SnPb7Li8K8F48 (space group P312, No. 149); PBE0; calculated band gap 6.71 eV
Zr4Ca4Ge7BO28 (space group P1, No. 1); HSE06 hybrid DFT; calculated band gap 2.26 eV
ZnF2 (space group Pbcn); r2SCAN+rVV10; calculated band gap 4.36 eV [experiment: ZnF2 (P42/mnm): band gap = 7.0 eV]
C2H2N6 (space group P21/c); an optimally tuned hybrid; calculated band gap 6.00 eV
La5Te4I (space group R-3m); r2SCAN meta-GGA; calculated band gap 0.00 eV
La7Ta3W4O30 (space group P-1); HSE06 hybrid DFT; calculated band gap 5.01 eV
Mg2ZnS3 (space group Cmc21); HSE06 hybrid DFT; calculated band gap 4.23 eV
Cd4CaO5 (space group P-6m2, No. 187); HSE06 hybrid DFT; calculated band gap 1.28 eV
CuInSiTe4 (space group I-4); HSE06+D3; calculated band gap 1.49 eV
NbTaBa3O7 (space group I4mm, No. 107); HSE06 hybrid DFT; calculated band gap 0.00 eV
CdAg2GeTe2Se2 (space group C2, No. 5); HSE06 hybrid DFT; calculated band gap 0.97 eV
KNaSe (space group P4/nmm); HSE06 hybrid DFT; calculated band gap 3.08 eV
Bi2DyO4Cl (space group P4/mmm, No. 123); r2SCAN meta-GGA (remark: 4f levels left out); calculated band gap 1.88 eV
In3ScSe6 (space group R3, No. 146), start: r²SCAN; GW (G0W0 from r2SCAN); calculated band gap 1.29 eV
CrAsO4 (space group I4_1md, No. 109); r2SCAN+U; calculated band gap 0.90 eV
WLaN3 (space group R3c, No. 161), start: r²SCAN; GW (G0W0 from r2SCAN); calculated band gap 1.95 eV [experiment: band gap = 1.2 eV (powder)]
Cu8FeGa7O16 (space group P1); HSE06 hybrid DFT; calculated band gap 1.16 eV
CdPb2TeO6 (space group P2_1/c, No. 14); HSE06 hybrid DFT; calculated band gap 3.33 eV
double perovskite WMgCa2O6; r2SCAN meta-GGA; calculated band gap 3.82 eV
MgCd3S4 (space group P-4m2); DD-r2SCANH with spin-orbit coupling; calculated band gap 3.17 eV
Cu3LiS3 (space group R3m, No. 160); HSE06 hybrid DFT; calculated band gap 0.00 eV
HfSi2O6 (space group Ibam, No. 72); HSE06 hybrid DFT; calculated band gap 6.75 eV
NbHf7Mg16O32 (space group C2/m, No. 12); r2SCAN meta-GGA; calculated band gap 1.31 eV
ZrSnTe (space group P4/nmm); r2SCAN meta-GGA; calculated band gap 0.00 eV